Crystal, Symmetry, Case, Functional, Atomic volume [Å³ per atom], experimental value
C15 CaAl2, "Fd-3m, No. 227", -, revTPSS, 21, volume 21.49 Å³/atom (diffraction)
rhombohedral Al2O3, "R-3, No. 148", -4.5% biaxial strain in the (0001) plane, rigid-ion Morse (force field), 8, unstrained Al2O3 (R-3c): volume 8.47 Å³/atom (diffraction)
orthorhombic GeSb2SeTe3, "Imm2, No. 44", -, PET-MAD-S 1.6 (machine-learned potential), 31, -
Zn2Hg2SeTe3, Pm, -, LDA, 29, -
kyanite (Al2SiO5), -, +3% uniaxial strain along [001], SevenNet-0+D3(BJ) (machine-learned potential), 9, unstrained Al2SiO5 (P-1): volume 9.14 Å³/atom (diffraction)
SnGe2STe2, Cm, +2% uniaxial strain along [010], PBE, 28, -
orthorhombic ordered Si0.5Sn0.5O2, "Cmmm, No. 65", -, PBE, 10, -
monoclinic Sn4SSeTe2, "P2/m, No. 10", -, PBE, 29, -
orthorhombic Y3CrC7, "Cmcm, No. 63", -, PBE, 12, -
trigonal CaCdZnS3, "P3m1, No. 156", -, PBE, 26, -
monoclinic TaWC2, "C2/m, No. 12", -1.5% biaxial strain in the (001) plane, PBEsol, 10, -
orthorhombic ordered AlP0.8As0.2, "Imm2, No. 44", -, WC, 21, -